First-principles data

We ran DFT-PBE on AlB2-type TaB2 [P6/mmm] and found that its K_0 is 304 GPa. In the lab, it shows a bulk modulus of 336.3 GPa (AlB2-type hexagonal, powder, equation of state from high-pressure X-ray diffraction).

We ran DFT-PBEsol on Pd2Cd3 [P-3m1] and found that its K_0 is 102 GPa.

We ran DFT-PBEsol on ferroelectric LiNbO3 [R3c] and found that its K_0 is 115 GPa. In experiments on it, the bulk modulus is 112 GPa.

We ran PET-OMAD-S (machine-learned potential) on trigonal Al₆PN₅ [P31m, trigonal] and found that its K_0 is 167 GPa.